{"compound": "orthorhombic ordered Zn0.75Cd0.25S", "space_group": "Amm2", "method": "DFT (r2SCAN)", "volume [Å³/atom]": 22}
{"compound": "monoclinic Cs1 O3", "space_group": "P21", "method": "DFT (PBEsol)", "remark": "doubtful: it relaxed to a cell whose proportions differ from the given one's by over 8%", "volume [Å³/atom]": 20}
{"compound": "rhombohedral C2 Nb3", "space_group": "R-3c", "method": "PET-OMAD-S (machine-learned potential)", "volume [Å³/atom]": 13}
{"compound": "tetragonal Ag2 B1 Ga1 S4", "space_group": "I-4", "method": "DFT (r2SCAN)", "volume [Å³/atom]": 19}
{"compound": "hexagonal Al1 As1 H1 Na1", "space_group": "P63mc", "system": "at 3 GPa", "method": "PET-MAD-S 1.6 (machine-learned potential)", "volume [Å³/atom]": 17}
{"compound": "L21 TiPd2In", "method": "GAM", "volume [Å³/atom]": 17}
{"compound": "monoclinic As2 Ga2 In1 Sb1", "space_group": "Cm", "method": "DFT (PBEsol)", "volume [Å³/atom]": 26}
{"compound": "rhombohedral ordered MgS0.5Te0.5", "space_group": "R3m", "method": "revTPSS", "volume [Å³/atom]": 28}
{"compound": "Ti", "space_group": "P6/mmm", "system": "+2.4% uniaxial strain along [1-100]", "method": "hybrid DFT (HSE06)", "volume [Å³/atom]": 17, "experiment": "unstrained Ti (P63/mmc): volume = 17.66 Å³/atom (diffraction)"}
{"compound": "rhombohedral Ag1 F6 Na1", "space_group": "R-3", "system": "-1% uniaxial strain along [1-100]", "method": "DFT-LDA", "volume [Å³/atom]": 12}
{"compound": "Na2SrSnI6", "space_group": "R3", "method": "DFT (r2SCAN)", "volume [Å³/atom]": 42}
{"compound": "rhombohedral Al3 Ga2 N3 P2", "space_group": "R3m", "method": "DFT (r2SCAN)", "volume [Å³/atom]": 14}